Simulation summary

At the PBE level, HfTiO4 (P-4m2) shows a unit-cell edge length a of 3.501 Å, a c-axis length of 5.234 Å, a crystal density of 7.515 g/cm3 and an average nearest-neighbor distance of 1.985 Å. As measured, HfTiO4 (Pbcn) has a density of 7.21 g/cm³.
According to PBEsol, Li4Fe4As3Bi (No. 99) (-0.8% uniaxial strain along [001]) has a unit-cell edge length a of 5.410 Å, a c-axis length of 6.170 Å, a crystal density of 6.298 g/cm3, an average nearest-neighbor distance of 2.474 Å, a minimum distance from Bi to its nearest neighbors of 2.567 Å and a d_max from Bi to its first coordination shell of 2.743 Å.
At the PBE+D3(BJ) level, ZrPtP2Cl2 (No. 6) (+0.5% uniaxial strain along [100]) shows a unit-cell edge length a of 4.473 Å, a unit-cell edge length b of 3.919 Å, a c-axis length of 7.121 Å, a crystal density of 5.584 g/cm3, an average nearest-neighbor distance of 2.391 Å and a minimum distance from P to its nearest neighbors of 2.287 Å.
According to r2SCAN, CuBiTe2 (No. 166) (at 1.5 GPa) has a unit-cell edge length a of 4.204 Å, a c-axis length of 20.58 Å, a crystal density of 8.346 g/cm3, an average nearest-neighbor distance of 2.902 Å, a minimum distance from Bi to its nearest neighbors of 3.136 Å and a d_max from Bi to its first coordination shell of 3.136 Å.
According to PBEsol, Cs2PbGeCl6 (No. 225) has a unit-cell edge length a of 10.83 Å, a crystal density of 3.969 g/cm3 and an average nearest-neighbor distance of 2.869 Å.
At the PBEsol level, Ti2TaHfSi4 (No. 47) (-1% biaxial strain in the (001) plane) shows a unit-cell edge length a of 3.600 Å, a unit-cell edge length b of 4.373 Å, a c-axis length of 7.647 Å, a crystal density of 7.829 g/cm3, an average nearest-neighbor distance of 2.613 Å and a minimum distance from Hf to its nearest neighbors of 2.652 Å.
According to PBE, TaNbTiN3 (P-6m2) (+2% uniaxial strain along [11-20]) has a unit-cell edge length a of 2.971 Å, a c-axis length of 16.27 Å, a crystal density of 9.591 g/cm3, an average nearest-neighbor distance of 2.171 Å, a minimum distance from Ta to its nearest neighbors of 2.171 Å and a d_max from Ta to its first coordination shell of 2.227 Å.
According to PBE, Mg2TiSiO6 (No. 146) (at 3 GPa) has a unit-cell edge length a of 4.939 Å, a c-axis length of 13.60 Å, a crystal density of 3.823 g/cm3, an average nearest-neighbor distance of 1.864 Å, a minimum distance from Ti to its nearest neighbors of 1.893 Å and a d_max from Ti to its first coordination shell of 2.061 Å.
According to PBEsol, HfSnO4 (No. 65) (+2% biaxial strain in the (001) plane) has a unit-cell edge length a of 6.909 Å, a unit-cell edge length b of 6.961 Å, a c-axis length of 3.156 Å, a crystal density of 7.902 g/cm3, an average nearest-neighbor distance of 2.077 Å and a minimum distance from Sn to its nearest neighbors of 2.084 Å.
At the PBE+U level, CaTi2CrO7 (No. 11) shows a unit-cell edge length a of 6.617 Å, a unit-cell edge length b of 3.714 Å, a c-axis length of 10.86 Å and an interaxial angle β in the conventional cell of 98.10 °.
According to r2SCAN, ZnSbBiS (No. 129) (at 3 GPa) has a unit-cell edge length a of 4.509 Å, a c-axis length of 9.142 Å, a crystal density of 7.651 g/cm3 and an average nearest-neighbor distance of 2.734 Å.
According to r2SCAN, In2AlPAs2 (No. 44) has a unit-cell edge length a of 4.150 Å, a unit-cell edge length b of 12.52 Å, a c-axis length of 5.888 Å, a crystal density of 4.751 g/cm3, an average nearest-neighbor distance of 2.480 Å and a minimum distance from As to its nearest neighbors of 2.450 Å.
At the r²SCAN+D3(BJ) level, ordered W0.5Mo0.5S1.75Se0.25 (No. 6) (-2.4% biaxial strain in the (001) plane) shows a unit-cell edge length a of 5.384 Å, a unit-cell edge length b of 3.109 Å, a c-axis length of 12.59 Å, a crystal density of 6.804 g/cm3, an average nearest-neighbor distance of 2.395 Å and a minimum distance from S to its nearest neighbors of 2.381 Å.
At the PBE+U level, Sr2Mn2Ni5F18 (No. 2) shows a unit-cell edge length a of 6.880 Å, a unit-cell edge length b of 7.357 Å and a c-axis length of 7.652 Å.
At the PBEsol level, Cu (Fm-3m) (at 4 GPa) shows a unit-cell edge length a of 3.540 Å, a crystal density of 9.517 g/cm3, an average nearest-neighbor distance of 2.503 Å, a minimum distance from Cu to its nearest neighbors of 2.503 Å, a d_max from Cu to its first coordination shell of 2.503 Å and a relative change in volume ΔV/V_0 of -2.256 %. Experimentally, Cu (cubic, Fm-3m) at ambient pressure has a = 3.61 Å and a density of 8.96 g/cm³ (298 K).
According to rVV10, ordered HgS0.5Se0.5 (No. 38) (at 1 GPa) has a unit-cell edge length a of 3.880 Å, a unit-cell edge length b of 3.780 Å, a c-axis length of 13.27 Å, a crystal density of 8.743 g/cm3, an average nearest-neighbor distance of 2.712 Å and a mean radius of the first coordination shell around the mercury site of 2.824 Å.
According to PBEsol, Ge5Si3 (Cm) (+3% uniaxial strain along [100]) has a unit-cell edge length a of 13.49 Å, a unit-cell edge length b of 3.941 Å, a c-axis length of 6.809 Å, a crystal density of 4.176 g/cm3, an average nearest-neighbor distance of 2.413 Å and a minimum distance from Si to its nearest neighbors of 2.385 Å.
According to PBE+D3(BJ), WMo3S8 (Cm) (+1.5% uniaxial strain along [001]) has a unit-cell edge length a of 24.02 Å, a unit-cell edge length b of 3.144 Å, a c-axis length of 5.546 Å, a crystal density of 5.788 g/cm3, an average nearest-neighbor distance of 2.401 Å and a minimum distance from S to its nearest neighbors of 2.399 Å.
At the PBEsol level, Al2Ga2P3As (Pm) (+0.8% uniaxial strain along [100]) shows a unit-cell edge length a of 6.446 Å, a unit-cell edge length b of 3.880 Å, a c-axis length of 6.713 Å, a crystal density of 3.573 g/cm3, an average nearest-neighbor distance of 2.374 Å and a minimum distance from Ga to its nearest neighbors of 2.367 Å.
At the PBE level, FeCoAl2As2 (No. 166) shows a unit-cell edge length a of 3.849 Å, a c-axis length of 21.10 Å, a crystal density of 5.862 g/cm3, an average nearest-neighbor distance of 2.420 Å, a minimum distance from Co to its nearest neighbors of 2.403 Å and a d_max from Co to its first coordination shell of 2.413 Å.
At the PBEsol level, ordered BaZr0.5Ti0.5O3 (No. 25) shows a unit-cell edge length a of 4.102 Å, a unit-cell edge length b of 8.110 Å, a c-axis length of 4.162 Å, a crystal density of 6.114 g/cm3, an average nearest-neighbor distance of 2.139 Å and a minimum distance from O to its nearest neighbors of 1.823 Å.
At the PBEsol level, Sr2TiRuO6 (No. 87) shows a unit-cell edge length a of 5.502 Å, a c-axis length of 7.788 Å, a crystal density of 5.919 g/cm3 and an average nearest-neighbor distance of 2.093 Å.
According to PBE+D3(BJ), CuHFCl (No. 160) (-1% biaxial strain in the (0001) plane) has a unit-cell edge length a of 3.815 Å, a crystal density of 2.881 g/cm3, an average nearest-neighbor distance of 1.546 Å, a minimum distance from H to its nearest neighbors of 0.956 Å, a d_max from H to its first coordination shell of 0.956 Å and an out-of-plane strain ε_⊥ for the (0001) orientation of 0.390 %.
At the PBEsol level, ordered Ta0.5Nb0.5As0.25P0.75 (No. 8) shows a unit-cell edge length a of 11.84 Å, a unit-cell edge length b of 3.337 Å, a c-axis length of 6.709 Å, a crystal density of 9.348 g/cm3, an average nearest-neighbor distance of 2.524 Å and an interaxial angle β in the conventional cell of 106.4 °.
According to PBEsol, Hf (Fm-3m) has a unit-cell edge length a of 4.413 Å, a crystal density of 13.79 g/cm3 and an average nearest-neighbor distance of 3.121 Å. In experiments on Hf (α, P63/mmc), the density is 13.1 g/cm³ (300 K).
According to PBEsol, BaPtBi (P-6m2) (at 2 GPa) has a unit-cell edge length a of 4.683 Å, a crystal density of 10.34 g/cm3 and an average nearest-neighbor distance of 2.983 Å.
According to PBEsol, MgAs2O6 (P42/mnm) has a unit-cell edge length a of 4.455 Å, a c-axis length of 8.661 Å, a crystal density of 5.220 g/cm3 and an average nearest-neighbor distance of 1.867 Å.
According to PBE, Sr2CuO3 (No. 71) (-1.6% biaxial strain in the (001) plane) has a unit-cell edge length a of 3.495 Å, a unit-cell edge length b of 3.914 Å, a c-axis length of 12.84 Å, a crystal density of 5.423 g/cm3, an average nearest-neighbor distance of 2.163 Å and a minimum distance from Cu to its nearest neighbors of 1.957 Å. As measured, Sr2CuO3 (Immm) has a = 3.496 Å (X-ray powder diffraction, on the paper's own axes).
At the PBE+U level, KCr3TaO9 (Pmn21) shows a unit-cell edge length a of 3.913 Å, a unit-cell edge length b of 6.229 Å and a c-axis length of 14.71 Å.
At the PBEsol level, wurtzite GaAs (P63mc) shows a unit-cell edge length a of 4.011 Å, a c-axis length of 6.607 Å, a crystal density of 5.219 g/cm3, an average nearest-neighbor distance of 2.461 Å, a minimum distance from As to its nearest neighbors of 2.461 Å and a d_max from As to its first coordination shell of 2.471 Å. In the lab, it shows a = 3.989, c = 6.564 Å (powder). In the lab, GaAs (F-43m) shows a density of 5.32 g/cm³ (semi-insulating).
At the PBEsol level, 6H-SiC (+1.5% biaxial strain in the (0001) plane) shows a unit-cell edge length a of 3.127 Å, a c-axis length of 15.07 Å, a crystal density of 3.131 g/cm3, an average nearest-neighbor distance of 1.894 Å, a minimum distance from Si to its nearest neighbors of 1.892 Å and a d_max from Si to its first coordination shell of 1.909 Å. As measured, SiC (6H, P63mc) has a density of 3.22 g/cm³ (ceramic, commercial pressure-densified, proprietary additives). As measured, unstrained SiC (6H, P63mc) has a = 3.08, c = 15.1 Å (300 K).
At the PBEsol level, Al3NP2 (C222) (-2% uniaxial strain along [100]) shows a unit-cell edge length a of 4.991 Å, a unit-cell edge length b of 15.27 Å, a c-axis length of 5.143 Å, a crystal density of 2.658 g/cm3, an average nearest-neighbor distance of 2.090 Å and a minimum distance from P to its nearest neighbors of 2.298 Å.